How well do first-principles methods describe rock-salt TiC (Fm-3m)?

### Shear modulus
| source | value | notes |
|---|---|---|
| DFT (PBE) | 180 GPa | calculated |
| r²SCAN+D4 | 196 GPa | calculated |
| optB88-vdW | 181.4 GPa | calculated |
| hybrid DFT (HSE06) | 207 GPa | calculated |
| PET-OMAD-S (machine-learned potential) | 157.2 GPa | calculated |
| vdW-DF3-opt2 | 187 GPa | calculated |
| DFT (LDA) | 198.2 GPa | calculated |
| revPBE | 174 GPa | calculated |
| PET-OMat-S (machine-learned potential) | 161 GPa | calculated |
| CHGNet 0.3.0 (machine-learned potential) | 102.8 GPa | calculated |
| MEAM (force field) | 156.8 GPa | calculated |
| DFT (PBEsol) | 190 GPa | calculated |
| DFT (r2SCAN) | 193 GPa | calculated |
| HSE06+D3 | 225 GPa | calculated |
| measured | 186 GPa | single crystal, 298 K |
| measured | 187 GPa | single-crystal shear modulus on the glide plane |
| measured | 193 GPa | 298 K |

### Longitudinal speed of sound
| source | value | notes |
|---|---|---|
| DFT (PBE) | 10.05 km/s | calculated |
| SevenNet-0 (machine-learned potential) | 9.969 km/s | calculated |
| WC | 10.25 km/s | calculated |
| DFT (PBEsol) | 10.18 km/s | calculated |
| DFT (LDA) | 10.35 km/s | calculated |
| rVV10 | 9.986 km/s | calculated |
| DFT (r2SCAN) | 10.31 km/s | calculated |
| PET-OMat-S (machine-learned potential) | 9.669 km/s | calculated |
| MEAM (force field) | 9.904 km/s | calculated |
| MACE-MPA-0 (machine-learned potential) | 10.57 km/s | calculated |
| AM05 | 10.21 km/s | calculated |
| CHGNet 0.3.0 (machine-learned potential) | 9.181 km/s | calculated |
| GFN1-xTB (tight binding) | 9.523 km/s | calculated |
| PET-OMAD-S (machine-learned potential) | 9.839 km/s | calculated |
| measured | 10.03 km/s | 298 K |
| measured | 10.12 km/s | ceramic, ultrasonic pulse-echo |
| measured | 10.09 km/s | ceramic, 96% dense, pulse-echo ultrasonic |

### Bulk modulus
| source | value | notes |
|---|---|---|
| GFN1-xTB (tight binding) | 272.7 GPa | calculated |
| r²SCAN+D3 | 271 GPa | calculated |
| DFT (LDA) | 284.1 GPa | calculated |
| r²SCANh | 272 GPa | calculated |
| WC | 267.6 GPa | calculated |
| DFT (PBE) | 252.1 GPa | calculated |
| DFT (r2SCAN) | 263.6 GPa | calculated |
| B3LYP | 259 GPa | calculated |
| rev-vdW-DF2 | 259 GPa | calculated |
| vdW-DF3-opt2 | 261 GPa | calculated |
| hybrid DFT (HSE06) | 277 GPa | calculated |
| MACE-MPA-0 (machine-learned potential) | 274.6 GPa | calculated |
| PBE0 | 279 GPa | calculated |
| DFT (PBEsol) | 266.8 GPa | calculated |
| measured | 242 GPa | cubic, polycrystal, 293 K |
| measured | 242.2 GPa | rock-salt |
| measured | 240 GPa | - |

### Young's modulus
| source | value | notes |
|---|---|---|
| r²SCAN+D3 | 480 GPa | calculated |
| AM05 | 462 GPa | calculated |
| revTPSS | 458 GPa | calculated |
| DFT (PBEsol) | 461 GPa | calculated |
| vdW-DF2 | 393 GPa | calculated |
| WC | 463.8 GPa | calculated |
| PBE0 | 505 GPa | calculated |
| vdW-DF-cx | 457 GPa | calculated |
| hybrid DFT (HSE06) | 496 GPa | calculated |
| B3LYP | 465 GPa | calculated |
| DFT (LDA) | 482.8 GPa | calculated |
| DFT (r2SCAN) | 466 GPa | calculated |
| DFT (PBE) | 435.6 GPa | calculated |
| r²SCAN+rVV10 | 472 GPa | calculated |
| measured | 430 GPa | 298 K |
| measured | 450 GPa | refractory fibre |
| measured | 451 GPa | fcc |
| measured | 440 GPa | - |

### Poisson's ratio
| source | value | notes |
|---|---|---|
| hybrid DFT (HSE06) | 0.202 | calculated |
| DFT (r2SCAN) | 0.204 | calculated |
| revTPSS | 0.205 | calculated |
| rev-vdW-DF2 | 0.21 | calculated |
| HSE06+D3 | 0.197 | calculated |
| DFT (LDA) | 0.217 | calculated |
| vdW-DF3-opt2 | 0.211 | calculated |
| SevenNet-l3i5 (machine-learned potential) | 0.204 | calculated |
| PBE0 | 0.198 | calculated |
| DFT (PBE) | 0.212 | calculated |
| MACE-MPA-0 (machine-learned potential) | 0.202 | calculated |
| vdW-DF-cx | 0.211 | calculated |
| WC | 0.211 | calculated |
| DFT (PBEsol) | 0.214 | calculated |
| measured | 0.17 | sound velocity |
| measured | 0.19 | - |
| measured | 0.186 | - |

### Resistivity at 300 K
| source | value | notes |
|---|---|---|
| DFT (PBEsol) | 12.45 μΩ cm | calculated |
| phonons alone in r²SCAN, at 300 K | 11.7 μΩ cm | calculated |
| DFT (r2SCAN) | 11.82 μΩ cm | calculated |
| measured | 50 μΩ cm | NaCl type |
| measured | 58.8 μΩ cm | 298 K |
| measured | 70 μΩ cm | ceramic, 293 K |
| measured | 52.5 μΩ cm | cubic |